Simulation summary

We ran DFT-PBE on CaAuAs (P63/mmc) and found that its mean atomic volume is 23 Å³ per atom. We ran DFT (r2SCAN) on SiSn (C2/c) and found that its mean atomic volume is 25 Å³ per atom. As measured, LiGe (I41/a) has a volume of 17.23 Å³/atom (293 K, diffraction). When LiGe (Immm) is calculated with PET-OMat-S (machine-learned potential), the mean atomic volume is 20 Å³ per atom. We ran DFT-PBEsol on MnCoNi2 (Pmm2) (-3% (001) biaxial strain) and found that its mean atomic volume is 10 Å³ per atom. We ran DFT-PBE on YInAlN3 (P-3m1) (0% unlike-species pairs, P-3m1 ordering) and found that its mean atomic volume is 12 Å³ per atom. We ran GFN1-xTB (tight binding) on Ge7Sn (P3m1) and found that its mean atomic volume is 25 Å³ per atom. When unstrained GaAs (F-43m) is measured, the volume is 22.59 Å³/atom (diffraction). When wurtzite GaAs (P63mc) (-2.4% biaxial strain in the (0001) plane) is calculated with DFT-PBE, the mean atomic volume is 23 Å³ per atom. We ran BLYP on Cu2AlSe2 (I4/mmm) and found that its mean atomic volume is 22 Å³ per atom. We ran DFT-PBE on Sr2ZrSnO6 (I4/m) and found that its mean atomic volume is 14 Å³ per atom. We ran LAK on In2PAs (P-4m2) and found that its mean atomic volume is 28 Å³ per atom. Experiment gives MnFeAs (P4/nmm) a volume of 14.00 Å³/atom (diffraction). When MnFeAs (P4/nmm) is calculated with PET-OMat-S (machine-learned potential), the mean atomic volume is 14 Å³ per atom. As measured, HfN (Fm-3m) has a volume of 11.53 Å³/atom (diffraction). We ran DFT (r2SCAN) on hafnium mononitride (HfN) (P63/mmc) and found that its mean atomic volume is 12 Å³ per atom. When GeSi2 (C2/m) (-3% uniaxial strain along [100]) is calculated with SevenNet-l3i5 (machine-learned potential), the mean atomic volume is 21 Å³ per atom. We ran MACE-MPA-0 (machine-learned potential) on HfWO4 (Pc) and found that its mean atomic volume is 12 Å³ per atom. We ran DFT-PBEsol on In3AlP4 (R3m) and found that its mean atomic volume is 24 Å³ per atom. We ran DFT (LDA) on InGaAl2O6 (R3) (-1.2% (0001) biaxial strain) and found that its mean atomic volume is 9 Å³ per atom. When CdHg4Te5 (R3m) is calculated with Stillinger-Weber (force field), the mean atomic volume is 34 Å³ per atom. When In2GaAlSb4 (Pmm2) (+2% (001) biaxial strain) is calculated with SevenNet-l3i5 (machine-learned potential), the mean atomic volume is 34 Å³ per atom. When AlB2P2As (P3m1) is calculated with MACE-MPA-0 (machine-learned potential) (remark: doubtful: it relaxed to a cell whose proportions differ from the given one's by over 8%), the mean atomic volume is 15 Å³ per atom. We ran SevenNet-0 (machine-learned potential) on cobalt monoaluminide (CoAl) (R-3m) and found that its mean atomic volume is 13 Å³ per atom. When rock-salt ZrSe (Fm-3m) is calculated with TPSS, the mean atomic volume is 21 Å³ per atom. We ran CHGNet 0.3.0 (machine-learned potential) on MoWO6 (P4mm) (+2.4% (110) biaxial strain) and found that its mean atomic volume is 15 Å³ per atom. We ran GFN1-xTB (tight binding) on Mo3VS8 (Pmm2) (+1% (010) biaxial strain) (remark: doubtful: it relaxed to a cell whose proportions differ from the given one's by over 8%) and found that its mean atomic volume is 17 Å³ per atom. We ran rev-vdW-DF2 on SnGe3Se4 (Pm) (-3% (001) biaxial strain) and found that its mean atomic volume is 23 Å³ per atom. We ran DFT-PBEsol on MgGeSb2 (R-3m) and found that its mean atomic volume is 24 Å³ per atom. We ran DFT-PBEsol on InGaN2 (P-4m2) and found that its mean atomic volume is 13 Å³ per atom. When beta-tin(IV) nitride (-1% (0001) biaxial strain) is calculated with SCAN, the mean atomic volume is 16 Å³ per atom. As measured, ScAlO3 (Pnma) has a volume of 9.30 Å³/atom (283 K, diffraction). We ran SevenNet-l3i5 (machine-learned potential) on scandium orthoaluminate (ScAlO3) (Cm) and found that its mean atomic volume is 11 Å³ per atom. When Ga2AlAsSb2 (P3m1) is calculated with PET-OMat-S (machine-learned potential), the mean atomic volume is 28 Å³ per atom. We ran PET-OMat-S (machine-learned potential) on Co3PdGe4 (Pm) and found that its mean atomic volume is 14 Å³ per atom. When Co4GaGe3 (Pmc21) is calculated with DFT-PBE, the mean atomic volume is 13 Å³ per atom. We ran DFT-PBEsol on zirconium titanate (ZrTiO4) (R-3m) and found that its mean atomic volume is 10 Å³ per atom.